DFT results

When the (110) surface of orthorhombic tridymite (SiO2) (C2221) (13.1 Å film) is calculated with HSE06@PBE, the calculated smallest direct gap is 3.592 eV. Experiment gives bulk SiO2 (P42/mnm) an optical gap of 8.75 eV (single crystal, 290 K, optical absorption threshold).